When an ultrathin sheet of Hf3TaSe8 (P2/m) (1L nanosheet) is calculated with MS-B86bl, the work function Φ is 4.92 eV.
When Ga4As3Sb (Pm) is calculated with DFT (r2SCAN), the cell volume per atom is 24.2 Å^3/atom.
We ran SOGGA on the (001) facet of barium tungstate (P21/m) (14.6 Å thick layer) (remark: doubtful: the result may owe much to the strain of another method's geometry) and found that its conduction band minimum below the vacuum level is 3.12 eV.
We ran HSE12s on the (11-20) surface of HfZrBiSb (P-3m1) (8.2 Å film) (remark: doubtful: it includes the strain energy of another functional's geometry) and found that its E_surf is 1.07 J/m2.
We ran hybrid DFT (HSE06) on the (001) facet of Ti2V2C3 (C2/m) (14.8 Å thick layer) and found that its magnetic moment per atom is 0.16 Bohr magnetons per atom.
We ran r2SCAN+D3(BJ)-ATM on a neutral Nb-on-Mo antisite defect (site 2 of 4) in NbMo15 (Pm-3m) (molybdenum-rich, 32 atoms/cell) and found that its formation enthalpy is 0.01 eV.
When Ni substituting for Rh in CsCl-type RhIn (Pm-3m) (12.5% Ni) is calculated with HSE12s, the average DOS within approximately ±0.4 eV of the Fermi level is 0.417 states/eV per atom.
We ran DFT (r2SCAN) on Li3Tl (Fm-3m) and found that its lattice parameter along the a axis is 6.641 Å. Experiment gives it a = 6.671 Å (diffraction).
We ran MACE-MPA-0 (machine-learned potential) on a neutral Y vacancy (6-fold site) in Y4TeSe2 (R-3m) (28-atom cell, from the pure elements) and found that its formation enthalpy is 1.02 eV.
When the (110) facet of Ti2WAl (P4/mmm) (6.8 Å thick layer) is calculated with DFT (r2SCAN), the E_surf is 2.43 J/m2.
We ran MACE-MPA-0 (machine-learned potential) on Rh5SiGe2 (Pmc21) and found that its cell volume per atom is 14.1 Å^3/atom.
We ran DFT (PBEsol) on Ge substituting for Al in MnCo3Al2 (P4/mmm) (1 in 8) and found that its energy of substitution is 0.55 eV.